Calculated properties

* tungstenite (WS2) (P63/mmc, no. 194): r2SCAN+D3(BJ) V/N 18.0 Å3/atom; vs measured: volume 17.68 Å³/atom (diffraction)
* SnSi2Ge2 (Cm, no. 8): r2SCAN V/N 23.8 Å3/atom
* MgZrIrNi (F-43m, no. 216): PBEsol V/N 15.5 Å3/atom
* YSnSb2 (P4/mmm, no. 123): r2SCAN V/N 30.1 Å3/atom
* SnGe4SSe4 (R3m, no. 160), ε_[0001] = -3%, uniaxial: PBEsol (remark: doubtful: it relaxed to a cell whose proportions differ from the given one's by over 8%) V/N 21.9 Å3/atom
* monoclinic BaCO3 (P21/m, no. 11): vdW-DF-cx V/N 15.4 Å3/atom; vs measured: BaCO3 (Pnma): volume 15.23 Å³/atom (diffraction)
* Cd3Ga3Te2SeI3 (P31m): HSE06+D3 V/N 32.8 Å3/atom
* rutile RuO2, -1.5% isotropic strain within the (110) plane: SevenNet-l3i5 (machine-learned potential) V/N 10.6 Å3/atom; vs measured: unstrained RuO2 (P42/mnm): volume 10.45 Å³/atom (diffraction)